When ScPO4 (I41/amd) is measured, the optical gap is 7.5 eV (powder, exciton peak in VUV luminescence excitation spectrum).
Task: estimate the HSE06 result for ScPO4 (scandium(III) phosphate) (space group #14).
Answer: calculated electronic band gap 4.99 eV